Computed values

With r2SCAN, we obtain for monoclinic lithium metavanadate [No. 15] a calculated electronic band gap of 3.4 eV. When it is measured, the band gap is 3.1 eV (powder, 295 K, diffuse reflectance).

Calculations on Al2Tc2Si [No. 164] with r2SCAN yield a calculated electronic band gap of 0.0 eV.

With HSE06, we obtain for Ac2O2Te [No. 139] a calculated electronic band gap of 2.9 eV.

Calculations on lithium aluminum disulfide [No. 33] with HSE06 yield a calculated electronic band gap of 5.3 eV.

With HSE06, we obtain for AlGe2Se [No. 164] a calculated electronic band gap of 0.9 eV.

Calculations on Hg2GeTe4 [No. 82] with r2SCAN yield a calculated electronic band gap of 0.5 eV. Measurements on Hg2GeTe4 (I-4) find a band gap of 0.4 eV (polycrystal, Goldsmid-Sharp estimate from the measured Seebeck maximum).

Calculations on TaHfCuS5 [No. 36] with HSE06 yield a calculated electronic band gap of 0.6 eV.

Calculations on Be2SiP3 [No. 44] with r2SCAN yield a calculated electronic band gap of 0.0 eV.